CsLuSn2O6 [Amm2], at 1.5 GPa by HSE06@PBE -> calculated Eg^dir 3.203 eV
α-CsCl [Pm-3m] by GGA-PBEsol -> mean atomic volume 33.5 A^3/atom [observed: volume = 35.04 Å³/atom (diffraction)]
CoC2N2S2, two-dimensional structure, +6% uniaxial strain in its plane, at right angles to a shortest lattice vector by GGA-PBEsol -> maximum atom-resolved spin moment 0.845 Bohr magnetons
ordered Cd0.5Hg0.5S [Pmm2], -1% biaxial strain in the (100) plane by GGA-PBE -> longest Cd–neighbour distance in the first coordination sphere 2.568 Å, relative change in the (100) interplanar spacing 0.973 %
ScSb5O12 [R-3m] by MACE-MPA-0 (machine-learned potential) -> mean atomic volume 13.8 A^3/atom
Ru2RhNi [Pmmm] by AM05 -> density of states within about 0.2 eV of the Fermi energy 1.344 states/eV per atom, mean Fermi speed 3.283 10⁵ m/s
Li2O [Pn-3m] by GGA-PBE -> mean atomic volume 12.1 A^3/atom [observed: Li2O (Fm-3m): volume = 8.22 Å³/atom (diffraction)]
beta-NaS [P63/mmc], +1% biaxial strain in the (0001) plane, other dimensions held by GGA-PBEsol -> nearest-neighbor distance averaged over all atoms 2.524 Å, shortest Na–X distance (X in the first shell) 2.813 Å, longest Na–neighbour distance in the first coordination sphere 2.966 Å
NaLaHf2O6 [I-42m] by r²SCAN -> mean atomic volume 13.2 A^3/atom
RbCuAlN2 [P-4m2], +0.5% biaxial strain in the (001) plane by PW91 (remark: doubtful: the run may have ended in a false, metastable or unconverged electronic or spin state) -> net spin moment 0.00 μB per atom
FePtNi6 [P4/mmm] by GGA-PBEsol -> ΔEf -0.06 eV atom⁻¹
ordered CdSe0.5S0.5 [P-4m2], +1.5% biaxial strain in the (001) plane, other dimensions held by GGA-PBEsol -> calculated Eg 0.64 eV